First-principles data

We ran DFT-PBEsol on LiAgB2S4 [I-4, #82] and found that its electron effective mass m* is 0.46 mₑ.
In the lab, unstrained Cu (Fm-3m) shows a volume of 11.81 Å³/atom (diffraction). We ran DFT-PBEsol on fcc Cu (under uniaxial strain of +1% in the [001] direction) and found that its mean atomic volume is 11.3 Å³ per atom.